Calculated properties

Calculations on TaLaCa2O6 [R-3, no. 148] (pressure: 5 GPa) with r2SCAN+SOC yield a mean atomic volume of 13.9 Å^3/atom.

With GGA-PBEsol, we obtain for SrRu2S4O2 [C2] (+1% biaxial strain in the (001) plane) a mean atomic volume of 18.2 Å^3/atom.

Calculations on MoTi2Ge2Si4 [C222, no. 21] with rVV10 yield a mean atomic volume of 14.8 Å^3/atom.

Calculations on In2SeS [Cm, no. 8] (uniaxially strained by -1% along [010]) with r2SCAN+D3(BJ) yield a mean atomic volume of 25.4 Å^3/atom.

With rVV10, we obtain for HgPbBr2I2 [C2/m, no. 12] a mean atomic volume of 36.3 Å^3/atom.

Calculations on Al2Ga3As5 [R3m, no. 160] with GGA-PBEsol yield a mean atomic volume of 22.7 Å^3/atom.

Calculations on CuNiAs [F-43m, no. 216] with r²SCAN yield a mean atomic volume of 13.9 Å^3/atom.

Calculations on SnHfTa2Se8 [C2/m, no. 12] with HSE06+D3(BJ) yield a mean atomic volume of 23.0 Å^3/atom.

Calculations on Cu2Ag [I4/mcm, no. 140] with PET-MAD-S 1.6 (machine-learned potential) yield a mean atomic volume of 14.9 Å^3/atom.

Calculations on MgCdZn2Te4 [P-42m] with r²SCAN yield a mean atomic volume of 31.5 Å^3/atom.

Calculations on Hg4Be2Se5Te [P3m1, no. 156] with r²SCAN yield a mean atomic volume of 26.1 Å^3/atom.

Calculations on KTaO3 [Pm-3m] (-1.5% biaxial strain in the (110) plane) with PET-MAD-S 1.6 (machine-learned potential) yield a mean atomic volume of 12.5 Å^3/atom. Experiment gives unstrained KTaO3 (Pm-3m) a volume of 12.69 Å³/atom (298 K, diffraction).

With GGA-PBEsol, we obtain for Mg2SnGeN4 [Pmn21] (-0.5% uniaxial strain along [100]) a mean atomic volume of 12.7 Å^3/atom.

With HSEsol, we obtain for monoclinic WP2 (uniaxially strained by -1.5% along [100]) a mean atomic volume of 14.1 Å^3/atom. In the lab, unstrained WP2 (C2/m) shows a volume of 14.60 Å³/atom (diffraction).

With PET-OMAD-S (machine-learned potential), we obtain for MgSc3C [Pm-3m] a mean atomic volume of 18.8 Å^3/atom.

Calculations on Mg2Cd2HgTe5 [Imm2] (-1.6% biaxial strain in the (100) plane) with r²SCAN yield a mean atomic volume of 34.1 Å^3/atom.

Calculations on AlInN2 [R-3m, no. 166] (+0.8% (11-20) biaxial strain) with PET-MAD-S 1.6+D3(BJ) (machine-learned potential) yield a mean atomic volume of 10.4 Å^3/atom.

With GGA-PBEsol, we obtain for SnGeSe4 [I-4, no. 82] a mean atomic volume of 28.6 Å^3/atom.

Calculations on Mg2PN3 [Cmc2_1, no. 36] with vdW-DF3-opt2 yield a mean atomic volume of 10.9 Å^3/atom. When Mg2PN3 (Cmc21) is measured, the volume is 10.87 Å³/atom (diffraction).

With HSE06, we obtain for AlGaTe5 [I-4] a mean atomic volume of 32.7 Å^3/atom.

With r2SCAN+SOC, we obtain for Ca2AgCd [Fm-3m] a mean atomic volume of 26.4 Å^3/atom.

With SOGGA, we obtain for InAuLaCa [F-43m, no. 216] a mean atomic volume of 26.2 Å^3/atom.

Calculations on Mg2Sn3PbAs4 [Pm] with MACE-MPA-0 (machine-learned potential) yield a mean atomic volume of 25.3 Å^3/atom.

Calculations on Sn4S2SeTe [C2/m, no. 12] with r²SCAN yield a mean atomic volume of 27.0 Å^3/atom.

With HSE06, we obtain for TiW2SiC4 [P3m1, no. 156] a mean atomic volume of 12.1 Å^3/atom.

Calculations on Al5Rh3 [Fmm2, no. 42] with GGA-PBEsol yield a mean atomic volume of 14.2 Å^3/atom.

With SevenNet-l3i5+D3(BJ) (machine-learned potential), we obtain for OsSr2O6 [P-3, no. 147] a mean atomic volume of 13.0 Å^3/atom.

With GGA-PBEsol, we obtain for Laves phase Bi2Rb a mean atomic volume of 36.1 Å^3/atom.

Calculations on RuTa5 [C2/m, no. 12] (uniaxially strained by +3% along [010]) with PET-OMat-S (machine-learned potential) yield a mean atomic volume of 17.6 Å^3/atom.

Calculations on MgScNO [P4/mmm] (at 10 GPa) with HSEsol yield a mean atomic volume of 9.9 Å^3/atom.

With HSE06+D3(BJ), we obtain for Mg2SCl2 [P-3m1] a mean atomic volume of 19.5 Å^3/atom.

With LDA, we obtain for GaInCu2S4 [I-4, no. 82] a mean atomic volume of 19.1 Å^3/atom.